HSE06 gives Lu2GeTe (I-42d) (on the lattice of In2GeTe) a calculated direct band gap of 0.787 eV.

HSE06 predicts that ZnAl3AsSe4 (P1) has a calculated bandgap of 3.29 eV.

PBEsol gives Zn2Cd2MgO5 (P1, #1) (remark: doubtful: it relaxed to a cell whose proportions differ from the given one's by over 8%) a softest optical mode frequency at q = 0 (negative if unstable) of 54.44 cm^-1.

r2SCAN+D3(BJ) predicts that C7H10NO5P (P-1) (remark: doubtful) has a hole effective mass (harmonic mean over directions) of 2.716 m₀.

HSE06+D3 gives carbon dioxide (Pnma, #62) a cell volume per atom of 15.3 A^3/atom. When CO2 (Pa-3) is measured, the volume is 14.82 Å³/atom (150 K, diffraction).

MACE-MPA-0 (machine-learned potential) predicts that BiInK2Br6 (R3, #146) has a cell volume per atom of 41.1 A^3/atom.

HSE06 predicts that Cu2Ca4S5O (C2/m, #12) (remark: doubtful) has a calculated bandgap of 0.27 eV.

HSE06 predicts that FeAl2Mg2S6 (C2/m, #12) (remark: doubtful) has a calculated bandgap of 2.46 eV.

LDA predicts that CdHgSSe (P2221) has a cell volume per atom of 26.4 A^3/atom.

TM gives CuAsTe (Pbcn, #60) a calculated bandgap of 0.00 eV.

GFN1-xTB (tight binding) predicts that GeSi5 (R32) has a Voigt–Reuss–Hill shear modulus of 43.13 GPa, a VRH-averaged elastic modulus E of 110.1 GPa, an elastic stiffness coefficient c11 of 146.8 GPa, an elastic stiffness coefficient c12 of 53.71 GPa, an elastic stiffness coefficient c13 of 42.54 GPa and an elastic stiffness coefficient c33 of 166.0 GPa.

EV93 predicts that C6H16Cu2N2O12 (P-1, #2) (at 1.5 GPa) has a calculated direct band gap of 0.467 eV.